DFT results

HISS predicts that ScAlSi₂ (No. 164) has a calculated band gap of 0.00 eV.
PET-OMat-S (machine-learned potential) predicts that YPt₂Pb (No. 194) has a volume of 21.5 Å³/atom.
rSCAN gives zinc-blende indium(III) nitride a volume of 15.5 Å³/atom. Experiment gives InN (P63mc) a volume of 15.39 Å³/atom (diffraction).
DFT-PBEsol predicts that NaGaAsH (No. 186) has a hole mass (harmonic mean over directions) of 0.191 m_e and a median energy of the optical transitions of 3.881 eV.
SevenNet-l3i5 (machine-learned potential) predicts that Pt8Pb (I4/mmm) (remark: without LO-TO splitting) has a highest zone-center phonon of 143 cm-1.
DFT (r2SCAN) gives TiIrRhIn (I-4m2) a density of 12.20 g/cm³, a mean distance to the nearest neighbour of 2.741 Å, a lattice constant a of 4.219 Å, a lattice constant c of 7.004 Å and a mean distance from the In site to its 12 nearest neighbours of 2.822 Å.
DFT-PBEsol predicts that SrBiF5 (Immm) (remark: doubtful) has an electron effective mass of 0.59 m_e.
DFT (r2SCAN) predicts that Hf₃Nb₃Pt₂ (No. 25) has a formation energy of -0.55 eV/atom.
hybrid DFT (HSE06) gives EuAgAl₃ (No. 107) a bulk modulus of 63 GPa.
HSE03 gives Ge4SeTe3 (Pmc21) (+1.5% biaxial strain in the (001) plane) a calculated smallest direct gap of 0.758 eV.
DFT-PBEsol predicts that alpha-molybdenum diboride (No. 191) has an elastic constant C13 of 245.1 GPa, an elastic constant C33 of 415.1 GPa, an elastic constant C44 of 164.9 GPa, a Poisson's ratio (Hill average) of 0.272, a longitudinal speed of sound in a polycrystal of 8.548 km/s and a transverse speed of sound in a polycrystal of 4.782 km/s.
WC predicts that Cd₄Sb₂Se (No. 139) has a volume of 28.8 Å³/atom.
hybrid DFT (HSE06) predicts that PbGe₃SSe₃ (No. 8) (-2.25% [010] uniaxial strain, lateral dimensions fixed) has a calculated band gap of 0.56 eV.
MACE-MPA-0 (machine-learned potential) gives SiC (carborundum) (No. 156) ((112̄0) biaxial strain, ε = +2%) a volume of 10.9 Å³/atom. In the lab, unstrained SiC (R3m) shows a volume of 10.36 Å³/atom (diffraction).
DFT-PBEsol predicts that Ti4CoNi3 (P-1) (P-1 order with 50% unlike pairs) has a density of states within about 0.4 eV of the Fermi level of 0.833 states/eV per atom, a shear modulus (Hill average) of 38.09 GPa, a Young's modulus (Hill average) of 106.0 GPa, a highest zone-centre vibration of the computed cell of 314.4 cm⁻¹, an energy relative to the Cm order with 50% unlike pairs of -2.373 meV/atom and a Poisson's ratio (Hill average) of 0.391.
GW (G0W0 from HSE06) predicts that Cd2HgS3 (Imm2) has a calculated band gap of 1.70 eV.
DFT (r2SCAN) gives Bi₂TeO₆ (No. 41) a hole mass (harmonic mean over directions) of 2.853 m_e.
hybrid DFT (HSE06) gives SrB₂PbO₆ (No. 148) ((0001) biaxial strain, ε = -1.5%) a strain normal to the (0001) plane of 1.892 %.
hybrid DFT (HSE06) predicts that WV₂O₆ (No. 5) (AFM stacking of FM (110) layers) (remark: doubtful: it includes the strain energy of another functional's geometry) has an energy relative to the ferromagnetic start of 106.7 meV per V atom.
MACE-MPA-0 (machine-learned potential) gives Cu4P3S4 (P-1) (-2.4% biaxial strain in the (001) plane) a volume of 18.5 Å³/atom.
PBEsol+DMFT predicts that Nb3W4Mo (P4/mmm) (-3% uniaxial strain along [110]) has a largest lasting moment of a d shell in the paramagnet of 0.049 μB, a largest instantaneous moment of a d shell of 1.718 μB and a mass enhancement of the quasiparticles of 1.034.
TPSS predicts that MgGa (No. 12) has a density of states within about 0.2 eV of the Fermi level of 0.369 states/eV per atom and a mean Fermi velocity of 10.65 10⁵ m/s.
DFT-PBEsol gives In₅SnSb₂AsTe (No. 1) ((001) biaxial strain, ε = +2%) an energy relative to the unstrained cell of 5.175 meV/atom and a mean in-plane stress, positive in tension of 1.240 GPa.
DFT (r2SCAN) predicts that CdCr₂VO₆ (No. 146) (ε_[112̄0] = +3%, uniaxial) has a lattice constant c of 13.65 Å, a density of 5.734 g/cm³, a longest distance from O to its first shell of neighbours of 2.161 Å and a mean transverse strain of -0.964 %.
SCAN+rVV10 predicts that CuO₂F (No. 20) has a volume of 10.1 Å³/atom.
SCAN+rVV10 gives RbCuWO₄ (No. 82) (+3% (001) biaxial strain, out-of-plane dimension fixed) a calculated band gap of 1.56 eV.
optB88-vdW predicts that SrPtCuGa₂ (No. 129) (remark: doubtful) has a density of states within about 0.2 eV of the Fermi level of 0.494 states/eV per atom.
r2SCAN+D3(BJ) gives C₆H₉N₅Pd (No. 2) (under 2 GPa pressure) a volume of 8.8 Å³/atom. In the lab, C6H9N5Pd (P-1) at ambient pressure shows a volume of 10.02 Å³/atom (150 K, diffraction).
DFT-PBEsol gives NbW₃Mo (No. 42) (ε_[010] = +3%, uniaxial) (remark: doubtful) an energy relative to the unstrained cell of 13.50 meV/atom.
DFT (r2SCAN) predicts that CrBiSe2 (R-3m) has a density of states within about 0.4 eV of the Fermi level of 0.196 states/eV per atom and a largest spin moment on one atom of 2.994 μB.
PBEsol+DMFT predicts that Ti₃Si (No. 225) has a largest lasting moment of a d shell in the paramagnet of 0.698 μB, a largest instantaneous moment of a d shell of 1.738 μB and a mass enhancement of the quasiparticles of 1.520.
DFT (LDA) gives C₆H₈FNTe₂ (No. 76) (remark: doubtful: it includes the strain energy of another functional's geometry) a formation energy of -0.06 eV/atom.